C5H8AgBrN2 (C2/m): calculated and measured properties

Volume
- calculated, r2SCAN+rVV10: 10.8 Å³/atom
- experiment: 11.50 Å³/atom (293 K, diffraction)